{"formula": "Ni7Au2", "sg": "P-31m", "xc": "MACE-MPA-0 (machine-learned potential)", "shear modulus (VRH average) [GPa]": 64.67, "VRH Young's modulus [GPa]": 172.5, "C11 [GPa]": 279.2, "C12 [GPa]": 138.4, "C13 [GPa]": 106.0, "C33 [GPa]": 296.3}
{"formula": "tetragonal ZnAu3Sc4", "sg": "P4/mmm", "xc": "PBEsol", "softest optical mode frequency at q = 0 (negative if unstable) [cm^-1]": 49.29}
{"formula": "orthorhombic Bi2IrBa", "sg": "Cmcm", "xc": "HSE06", "remark": "doubtful: it includes the strain energy of another functional's geometry", "ΔHf [eV atom⁻¹]": -0.53}
{"formula": "Zn4In2AsPN8", "sg": "Pm", "xc": "r2SCAN", "remark": "doubtful", "harmonic mean of the directional hole effective masses [m₀]": 1.032}
{"formula": "Ni12AlP3", "sg": "P4/mmm", "case": "at 3 GPa", "xc": "HSE06", "atomic volume [Å³ per atom]": 10.3}
{"formula": "β-acetonitrile (C2H3N)", "case": "at 2 GPa", "xc": "rVV10", "average electron effective mass [m₀]": 1.04}
{"formula": "hexagonal Sn3Ag2", "sg": "P6_3/mmc", "xc": "PBEsol", "incompressibility [GPa]": 70}
{"formula": "cubic MgAuY2", "sg": "Fm-3m", "xc": "r2SCAN", "near-Fermi-level density of states (DOS, window half-width ≈ 0.2 eV) [states/eV per atom]": 0.697, "average band velocity magnitude at EF [10⁵ m/s]": 4.150}
{"formula": "orthorhombic Ni3CoZr2Ge3", "sg": "Amm2", "case": "+2% biaxial strain in the (001) plane, other dimensions held", "xc": "r2SCAN", "near-Fermi-level density of states (DOS, window half-width ≈ 0.2 eV) [states/eV per atom]": 0.671, "E(ε) − E(0) [meV per atom]": 14.23, "avg. in-plane stress (+ = tension) [GPa]": 7.586}
{"formula": "TaAu8", "sg": "I4/mmm", "xc": "PBEsol", "near-Fermi-level density of states (DOS, window half-width ≈ 0.2 eV) [states/eV per atom]": 0.396}
{"formula": "tetragonal In4NiLa2Ge2", "sg": "I4/mmm", "xc": "vdW-DF2", "near-Fermi-level density of states (DOS, window half-width ≈ 0.2 eV) [states/eV per atom]": 0.543}
{"formula": "monoclinic Pd3Si4", "sg": "C2/m", "case": "+2% biaxial strain in the (100) plane", "xc": "r2SCAN", "atomic volume [Å³ per atom]": 16.1}
{"formula": "monoclinic ordered Hf0.25Ti0.75Se2", "sg": "C2/m", "case": "+1.5% biaxial strain in the (001) plane", "xc": "TPSS", "remark": "doubtful: the average over energy may be far from the value at the Fermi level itself, and can even change the other way", "near-Fermi-level density of states (DOS, window half-width ≈ 0.4 eV) [states/eV per atom]": 0.274}
{"formula": "monoclinic Sn4Ge2Se3Te3", "sg": "P2/m", "case": "at 1 GPa", "xc": "r2SCAN", "atomic volume [Å³ per atom]": 27.3}
{"formula": "tetragonal InRh2Fe", "sg": "P4/mmm", "xc": "PBEsol+SOC", "near-Fermi-level density of states (DOS, window half-width ≈ 0.2 eV) [states/eV per atom]": 0.839, "largest local spin magnetic moment μ_spin [μ_B]": 3.164, "highest atom-resolved orbital moment mL in absolute value [μ_B]": 0.052}
{"formula": "Zr4NiGa", "sg": "P4/mcc", "case": "at 12 GPa", "xc": "r2SCAN", "near-Fermi-level density of states (DOS, window half-width ≈ 0.4 eV) [states/eV per atom]": 1.041}
{"formula": "hexagonal TlY2CsTe4", "sg": "P-6m2", "case": "+1.2% biaxial strain in the (0001) plane", "xc": "HSE06", "atomic volume [Å³ per atom]": 37.7}
{"formula": "ZrTa4Mo", "sg": "Amm2", "case": "+3% biaxial strain in the (010) plane", "xc": "EAM (force field)", "E(ε) − E(0) [meV per atom]": 22.09, "avg. in-plane stress (+ = tension) [GPa]": 6.452}
{"formula": "A15 IrTi3", "sg": "Pm-3n", "case": "+2% uniaxial strain along [001]", "observed": "unstrained IrTi3 (Pm-3n): volume = 15.64 Å³/atom (diffraction)", "xc": "PBEsol", "atomic volume [Å³ per atom]": 15.3}
{"formula": "tetragonal Ir2Ti2Y", "sg": "I4/mmm", "xc": "PET-OMat-S (machine-learned potential)", "incompressibility [GPa]": 144}
{"formula": "orthorhombic CrPSiO", "sg": "Pmc2_1", "case": "spins parallel", "xc": "PBEsol", "computed VBM–CBM gap [eV]": 0.00}
{"formula": "monoclinic XeC2O4F2", "sg": "C2/m", "case": "at 1 GPa", "xc": "rVV10", "remark": "doubtful", "harmonic mean of the directional hole effective masses [m₀]": 3.731}
{"formula": "cubic AgPd4La", "sg": "F-43m", "xc": "r2SCAN", "computed VBM–CBM gap [eV]": 0.00}
{"formula": "monoclinic ZrNbN2", "sg": "C2/m", "xc": "AM05", "near-Fermi-level density of states (DOS, window half-width ≈ 0.4 eV) [states/eV per atom]": 0.400}